First-principles data

* paracostibite (CoSbS), (001) surface, top layer S, then Co, from the bulk band edges: r²SCAN ionisation energy 5.3 eV
* SbAs₃Te₆ (space group #11), (10-3) surface, top layer half a plane of Te, then Te, Te and As, from the bulk band edges: r²SCAN+rVV10 ionisation energy 4.7 eV
* LaCuOSe (space group P4/nmm), (102) surface, ending in CuO over Se, from the bulk band edges: r²SCAN ionisation energy 3.9 eV
* Sr₂B₂O₅ (space group #14), (001) surface, top layer O, then O and B, from the bulk band edges: HSE ionisation energy 6.8 eV
* matlockite-type BaClF, (101) surface, top layer Cl, then F, from the bulk band edges: HSE ionisation energy 8.2 eV
* Ba₂Mg₁₂Sn₇ (space group #147), (0001) surface, top layer BaMg₆Sn₃, then Sn, from the bulk band edges: r²SCAN ionisation energy 3.5 eV
* wurtzite BAs (space group P63mc), (10-10) surface, ending in BAs over BAs, from the bulk band edges: r²SCAN ionisation energy 4.7 eV
* Na₂CuP₂O₇ (space group #15), (100) surface, top layer Na, then O, from the bulk band edges: r²SCAN ionisation energy 5.5 eV
* CaMoO₃ (space group #14), (010) surface, top layer 2 O, then O, from the bulk band edges: r²SCAN+U ionisation energy 4.1 eV
* SrZnCr₂O₈ (space group #148), (11-212) surface, top layer 2 O (out of SrZnCr₂O₈), then SrZnCr₂O₆ (out of SrZnCr₂O₈) and SrZnCr₂O₈, from the bulk band edges: r²SCAN ionisation energy 8.2 eV
* β-SnSe, (111) surface, top layer SnSe, then SnSe, from the bulk band edges: r²SCAN+rVV10 ionisation energy 4.6 eV; vs observed: SnSe (orthorhombic (GeS-type, Pnma)): ionisation energy = 4.92 eV ((100) face, XPS secondary cut-off)
* LuWO₄Cl (space group #2), (010) surface, top layer Cl, then O, from the bulk band edges: r²SCAN ionisation energy 8.5 eV
* orthorhombic CaHfO₃ (space group #62), (001) surface, top layer 2 O, then O, from the bulk band edges: r²SCAN ionisation energy 6.4 eV
* Ba₅In₂Al₂IrO₁₃Cl (space group #194), (0001) surface, top layer half a plane of BaOCl, then Al, from the bulk band edges: HSE ionisation energy 5.7 eV
* C₂₈H₂₄CoN₄O₁₀ (space group #2), (101) surface, top layer HO (out of CH₂O), then C (out of C₂ON), N (out of H₂ON), H (out of H₃O), C and CH₂, from the bulk band edges: HSE ionisation energy 6.0 eV
* C₁₀H₁₂CdN₄O₄ (space group #2), (01-1) surface, top layer H, then N, H, H, CNH (out of CONH), C, H, 2 C (out of C₃O), 2 H, C₃O, CON (out of CONH), H and N, from the bulk band edges: r²SCAN+rVV10 ionisation energy 5.4 eV
* AgCuTiTe₃ (space group #12), (40-1) surface, top layer AgTe, then Te, from the bulk band edges: r²SCAN+rVV10 ionisation energy 4.7 eV
* GaAl₂P₃ (space group #9), (33-1) surface, top layer GaAl₂P₃, then GaAl₂P₃, from the bulk band edges: HSE ionisation energy 6.1 eV
* Sr₂Ta₂O₇ (space group #63), (100) surface, top layer Sr₂Ta₂O₇, then Sr₂Ta₂O₇, from the bulk band edges: r²SCAN ionisation energy 5.5 eV
* apatite-type Sr₁₀(PO₄)₆S, (0001) surface, top layer Sr, then 3 O, from the bulk band edges: r²SCAN ionisation energy 4.0 eV
* Ca₅Si₂O₈(CO₃) (space group #14), (10-1) surface, top layer 2 Ca, then CaO₂, from the bulk band edges: HSE ionisation energy 5.7 eV
* LiMnPO₄ (space group #63), (011) surface, top layer Li, then 4 O, P and 2 Mn, from the bulk band edges: HSE ionisation energy 5.9 eV
* BaCu₃O₄ (space group #65), (001) surface, top layer half a plane of Ba, then Cu₃O₄, from the bulk band edges: HSE ionisation energy 2.8 eV
* defect chalcopyrite ZnGa₂Se₄, (102) surface, top layer Se, then ZnGa₂Se₃, from the bulk band edges: HSE ionisation energy 6.6 eV